Simulation summary

HSE06 predicts that CaZn3O4 [I-42m] has a computed minimum direct band gap of 3.15 eV, a ρ_calc of 4.76 g/cc and a formation energy ΔEcp relative to the most competing phases of 69 meV atom⁻¹.
r²SCAN predicts that monoclinic silver bismuth sulfide [C2/m] (remark: without LO-TO splitting) has a maximum zone-center phonon frequency (no LO-TO splitting) of 268 1/cm.
TASK predicts that CdVO2(PO4) [P1] has a computed difference between the minimum direct gap and the fundamental gap with the TASK functional of 0.06 eV.
r2SCAN with independent particles and HSE06's gap, where absorption reaches 1 per μm gives rhombohedral KBOC [R3m] (gap: HSE06, wavelength: 532, thickness: 500) an E(α = 1 μm⁻¹) of 7.02 eV.
r2SCAN+rVV10 predicts that RaPoO3 [Imma] has an atomic volume of 17.3 Å³ per atom.
r²SCAN gives rhombohedral ZrScB2C [R3m] an E_form of -0.85 eV/atom.
HSE06 gives monoclinic InNaGe2O6 [C2/c] a computed VBM–CBM gap of 4.40 eV.
r2SCAN+rVV10 predicts that tetragonal HfSiS [P4/nmm] has an E_form of -1.30 eV/atom.
rev-vdW-DF2 predicts that orthorhombic antimony selenobromide [Pnma] has an E_form of -0.44 eV/atom.
r2SCAN+rVV10 gives tetragonal CuHfSiAs [P4/nmm] a total magnetic moment per atom of 0.00 μ_B/atom.
HSE06 predicts that monoclinic TlCsF2 [C2/c] has a computed VBM–CBM gap of 4.62 eV.
PBEsol predicts that hafnium indium carbide MAX phase has a logarithmically averaged phonon energy ħω_log of 19.0 meV and a λ⟨ω²⟩ of 155 meV².
r²SCAN gives cubic potassium sodium hexafluorosilicate [F-43m] a static relative permittivity of 4.2.
r²SCAN gives tetragonal SnHgMg [P4mm] an E_form of -0.05 eV/atom.
r2SCAN+rVV10 gives trigonal Na2Al2O7B2 [P-31c] a lowest optical phonon frequency at Γ of -72 1/cm and a highest zone-centre vibrational frequency including the LO shift of 1417 1/cm.
HSE06 predicts that Nb2O5 [P2] has a computed VBM–CBM gap of 3.75 eV. As measured, Nb2O5 (phase not stated) has a band gap of 3.4 eV (n-type).
r2SCAN, of the electrons alone, at long wavelengths gives monoclinic zirconium nitride iodide [P21/c] a linear birefringence of 0.480 and an index of refraction (n) of 2.418.
PBEsol predicts that orthorhombic AlYGe [Cmcm] has a minimum eigenvalue of the electron-phonon resistivity tensor ρe-ph at room temperature of 14.83 μΩ cm, a maximum-to-minimum directional resistivity ratio of 1.86, a ρph(77 K) from Ziman's resistivity formula of 2.57 μΩ cm, a temperature coefficient of the phonon-limited resistivity at room temperature of 0.37 % per K, a Drude relaxation time at room temperature of 15.9 fs and a ħω_p (PBEsol) of 4.05 eV.
r2SCAN+rVV10 gives tetragonal NbSiAs [P4/nmm] a ρ_calc of 6.74 g/cc, a formation energy ΔEcp relative to the most competing phases of -78 meV atom⁻¹, an atomization energy per atom of 5.55 eV/atom and a total DOS at the Fermi energy of 0.18 per eV per atom.
r2SCAN, for the best-conducting or the mean polarisation gives cubic BiAuCa [F-43m] a lowest plasmon resonance energy (max-conductivity or avg. polarization) of 11.69 eV.
r2SCAN+rVV10 predicts that tetragonal niobium pentachloride [I4/m] has a ρ_calc of 2.90 g/cc, a formation energy ΔEcp relative to the most competing phases of 105 meV atom⁻¹ and an atomization energy per atom of 3.70 eV/atom. Experimentally, NbCl5 (C2/m) has a density of 2.75 g/cm³ (298 K).
r²SCAN gives rhombohedral magnesium zirconate [R-3] an E_form of -3.36 eV/atom.
r²SCAN gives orthorhombic CuYPbSe3 [Cmcm] a hole effective mass in the heaviest direction of 1.89 m_0, a VB1–VB2 splitting at the VBM of 0.20 eV, a minimum interband spacing to the next-higher band over near-edge electron states of 0.19 eV, a smallest separation ΔE_min to the next band for near-edge hole states of 0.01 eV, a splitting between the spin-up and spin-down conduction band minima of 0.00 eV and an abs(Ev↑ − Ev↓) of 0.00 eV.
r2SCAN+D4 predicts that rhombohedral bismuth chloride [R-3] has an atomic volume of 31.7 Å³ per atom. As measured, BiCl3 (Pna21) has a volume of 27.58 Å³/atom (diffraction).
r²SCAN gives hexagonal AuLuH [P-6m2] an atomic volume of 16.3 Å³ per atom.
r²SCAN gives CsKAg [Cmcm] a computed VBM–CBM gap of 0.00 eV.
r2SCAN+rVV10 predicts that NaBi5S8 [C2/m] (remark: without LO-TO splitting) has a maximum zone-center phonon frequency (no LO-TO splitting) of 313 1/cm.
time-dependent LDA gives tetragonal RaLiCl3 [P4/mbm] an energy of the dominant peak in the electron energy-loss spectrum from time-dependent DFT of 22.7 eV.
r²SCAN predicts that orthorhombic BeNaRbI4 [Pnma] has an atomic volume of 41.1 Å³ per atom.
HSE06 gives cubic SnLu2Te4 [Fd-3m] a computed VBM–CBM gap of 1.22 eV.
r2SCAN, of the electrons alone, at long wavelengths predicts that cubic sodium thioarsenite [P213] has a linear birefringence of 0.000 and an index of refraction (n) of 2.061.
PBEsol predicts that tetragonal ordered SrIn2.5Al0.5 [P4/mmm] has a ρ_calc of 6.17 g/cc and a total DOS at the Fermi energy of 0.43 per eV per atom.